Computed values

When rhombohedral RhGdC₆ (R-3m, no. 166) is calculated with r²SCAN, the volume is 11.7 Å³/atom.

We ran r²SCAN on CoICl (I212121) and found that its volume is 32.8 Å³/atom.

When triclinic SnCsBr₃ (P-1, no. 2) is calculated with r2SCAN+rVV10, the volume is 37.5 Å³/atom.

When rhombohedral Hg₂CsI₅ (R32, no. 155) is calculated with r2SCAN+rVV10, the volume is 43.5 Å³/atom.

We ran r²SCAN on PbCO3 (P212121) and found that its volume is 16.5 Å³/atom. Experiment gives PbCO3 (Pnma) a volume of 13.50 Å³/atom (diffraction).

We ran r²SCAN on cubic BiMgLi₂ (Fm-3m, no. 225) and found that its volume is 20.8 Å³/atom.

When hexagonal Al₄ThCa (P6/mmm, no. 191) is calculated with r²SCAN, the volume is 24.3 Å³/atom.

When orthorhombic Pd₁₃Mn₅Ge₂ (Amm2, no. 38) is calculated with GGA-PBE, the volume is 15.1 Å³/atom.

We ran r2SCAN+rVV10 on orthorhombic-I ZrO₂ (Pbca, no. 61) and found that its volume is 11.2 Å³/atom. When ZrO2 (P21/c) is measured, the volume is 11.88 Å³/atom (diffraction).

We ran r2SCAN+U+rVV10 on CuNiBr3Cl (Pc) and found that its volume is 23.0 Å³/atom.

When tetragonal FeCoF₆ (P4₂nm, no. 102) is calculated with r2SCAN+U, the volume is 12.3 Å³/atom.

We ran r2SCANh on orthorhombic Mg₂Lu₅Li₅O₁₂ (F222, no. 22) and found that its volume is 11.2 Å³/atom.

We ran r2SCAN+rVV10 on rhombohedral VMnS₂ (R3m, no. 160) and found that its volume is 17.9 Å³/atom.

When rock-salt BaTe is calculated with GGA-PBE, the volume is 44.1 Å³/atom. As measured, it has a volume of 42.62 Å³/atom (diffraction).

When triclinic I₅Br₂Cl (P1, no. 1) is calculated with r2SCAN+D4, the volume is 40.7 Å³/atom.

We ran r²SCAN on cubic ordered ScIn₀.₅Al₀.₅ (Fm-3m, no. 225) and found that its volume is 20.8 Å³/atom.

When tetragonal MnRb₃Br₅ (I4/mcm, no. 140) is calculated with r2SCAN+U+rVV10, the volume is 34.5 Å³/atom.

We ran r2SCANh on triclinic TiScLiO₄ (P1, no. 1) and found that its volume is 10.8 Å³/atom.

When monoclinic CsNiC₃N₃ (C2, no. 5) is calculated with r²SCAN, the volume is 22.4 Å³/atom.

When tetragonal CuLaOS (P4/nmm, no. 129) is calculated with r2SCANh, the volume is 16.9 Å³/atom. In experiments on it, the volume is 17.00 Å³/atom (diffraction).

When B1 ScSe is calculated with r2SCAN+rVV10, the volume is 20.1 Å³/atom. Experiment gives it a volume of 20.09 Å³/atom (diffraction).

When rhombohedral LiBH₄ (R3m, no. 160) is calculated with GGA-PBE, the volume is 8.8 Å³/atom.

We ran r2SCAN+U on tetragonal CoBa₂Si₂O₇ (P-42₁m, no. 113) and found that its volume is 15.3 Å³/atom. In experiments on CoBa2Si2O7 (P-421m), the volume is 14.85 Å³/atom (293 K, diffraction).

When triclinic V₂O₅P (P-1, no. 2) is calculated with r2SCAN+rVV10, the volume is 10.0 Å³/atom.

When Rb2NiO3 (C2/m) is calculated with r2SCAN+U, the volume is 19.1 Å³/atom.

We ran r2SCAN+rVV10 on rhombohedral AuNa₅F₄ (R-3m, no. 166) and found that its volume is 13.5 Å³/atom.

We ran r²SCAN on orthorhombic PtRb₂Te₂ (Immm, no. 71) and found that its volume is 35.4 Å³/atom.

We ran r²SCAN on tetragonal Cr₂Eu₃O₇ (I4/mmm, no. 139) and found that its volume is 12.0 Å³/atom.

We ran r²SCAN on orthorhombic Sn₄AuFr₃ (Imm2, no. 44) and found that its volume is 46.7 Å³/atom.

When ReB2-type WB2 (P63/mmc) (no spin) is calculated with GGA-PBE, the volume is 9.6 Å³/atom. Measurements on WB2 (P6/mmm) find a volume of 8.03 Å³/atom (diffraction).

When hexagonal NiRbF₃ (P6₃/mmc, no. 194) is calculated with r2SCAN+U, the volume is 14.5 Å³/atom.

We ran r²SCAN on CaScPd6Ge (R-3m) (no spin) and found that its volume is 17.4 Å³/atom.